Computed values

1. AlGaCO (R3m, No. 160), at 5 GPa: MACE-MPA-0 (machine-learned potential) (remark: without LO-TO splitting) maximum zone-center phonon frequency (no LO-TO splitting) 695 1/cm
2. MgCdGa₄O₈ (F4̄3m, No. 216), +1% biaxial strain in the (001) plane: PBE (remark: without LO-TO splitting) maximum zone-center phonon frequency (no LO-TO splitting) 701 1/cm
3. In₃Ga₃B₂N₈ (P3m1, No. 156): MACE-MPA-0 (machine-learned potential) (remark: without LO-TO splitting) maximum zone-center phonon frequency (no LO-TO splitting) 1045 1/cm
4. WZ InP: PET-OMat-S (machine-learned potential) (remark: without LO-TO splitting) maximum zone-center phonon frequency (no LO-TO splitting) 313 1/cm [experiment: InP (zinc blende (B3), F-43m): highest zone-centre phonon = 306.9 cm⁻¹ (confocal micro-Raman)]
5. hexagonal LaCl₃ (P6₃/m, No. 176), +2.4% biaxial strain in the (0001) plane: PBE (remark: without LO-TO splitting) maximum zone-center phonon frequency (no LO-TO splitting) 234 1/cm [experiment: unstrained LaCl3 (P63/m): highest zone-centre phonon = 217 cm⁻¹ (Raman scattering)]
6. IrCu (P-6m2), -2.25% uniaxial strain along [1-100], other dimensions held: PBEsol (remark: without LO-TO splitting) maximum zone-center phonon frequency (no LO-TO splitting) 258 1/cm
7. MgAg2 (Cmcm): WC (remark: doubtful: it relaxed to a cell whose proportions differ from the given one's by over 8%; without LO-TO splitting) maximum zone-center phonon frequency (no LO-TO splitting) 265 1/cm
8. InN, +3% uniaxial strain along [0001]: PET-OMat-S (machine-learned potential) (remark: without LO-TO splitting) maximum zone-center phonon frequency (no LO-TO splitting) 520 1/cm [experiment: InN (F-43m): highest zone-centre phonon = 457 cm⁻¹ (film, Raman scattering)]
9. delafossite AgInO2 (R-3m), -1.2% biaxial strain in the (10-10) plane: PBEsol (remark: without LO-TO splitting) maximum zone-center phonon frequency (no LO-TO splitting) 620 1/cm [experiment: unstrained AgInO2 (3-layer polytype, R-3m): highest zone-centre phonon = 614 cm⁻¹ (powder, Raman)]
10. c-BN: PBEsol (remark: without LO-TO splitting) maximum zone-center phonon frequency (no LO-TO splitting) 1049 1/cm [experiment: highest zone-centre phonon = 1054 cm⁻¹]
11. HfMoC₂ (P4/mmm, No. 123): MACE-MPA-0 (machine-learned potential) (remark: without LO-TO splitting) maximum zone-center phonon frequency (no LO-TO splitting) 587 1/cm
12. Cd₂SeTe (P3m1, No. 156), -1% biaxial strain in the (11-20) plane: PET-MAD-S 1.6 (machine-learned potential) (remark: without LO-TO splitting) maximum zone-center phonon frequency (no LO-TO splitting) 172 1/cm
13. InAlNSb (P3m1, No. 156), -1% uniaxial strain along [0001]: PBE (remark: without LO-TO splitting) maximum zone-center phonon frequency (no LO-TO splitting) 653 1/cm
14. MgZnO₂ (R3m, No. 160), +0.8% biaxial strain in the (0001) plane: PBE (remark: without LO-TO splitting) maximum zone-center phonon frequency (no LO-TO splitting) 522 1/cm
15. In₈PAs₆Sb (Pmm2, No. 25): PET-OMAD-S (machine-learned potential) (remark: without LO-TO splitting) maximum zone-center phonon frequency (no LO-TO splitting) 296 1/cm
16. Na₄BN₂Cl (P4/mmm, No. 123): PET-MAD-S 1.6 (machine-learned potential) (remark: without LO-TO splitting) maximum zone-center phonon frequency (no LO-TO splitting) 1696 1/cm